- cubic NaTi2O4 (Fd-3m, No. 227): DFT (PBEsol) atomic volume 11.4 Å³/atom; vs experimental value: NaTi2O4 (Pnma): volume = 10.51 Å³/atom (diffraction)
- CdZnSeTe (R3m): DFT (PBEsol) atomic volume 28.1 Å³/atom